{"compound": "Y₄Zn₃Al", "space_group": "No. 166", "system": "(10-10) surface plane, 4.3 Å film", "method": "PET-MAD-S 1.6 (machine-learned potential)", "E_surf [J/m2]": 1.23}
{"compound": "LuVO4", "space_group": "C2/c", "system": "Y substituting for V, 1 in 4", "method": "B3PW91", "calculated maximum gap around the Fermi energy [eV]": 2.389, "calculated energy gap between occupied and unoccupied states [eV]": 2.389, "total spin magnetic moment of the cell [μ_B]": 2, "highest spin magnetic moment among all atomic sites [μ_B]": 0.593, "measured": "undoped LuVO4 (I41/amd): band gap = 3.76 eV (optical absorption)"}
{"compound": "MnCr₂GeS₆", "space_group": "No. 146", "system": "Sb substituting for S (site 2 of 2), 1 in 18", "method": "r2SCAN meta-GGA", "highest spin magnetic moment among all atomic sites [μ_B]": 4.292}
{"compound": "Ta", "space_group": "No. 229", "system": "(311) surface plane, 6.4 Å film", "method": "HSE12s", "remark": "doubtful: it includes the strain energy of another functional's geometry", "E_surf [J/m2]": 3.03, "measured": "Ta (bcc, Im-3m): mean surface energy = 2.9 J/m² (best value, extrapolated to 0 K)"}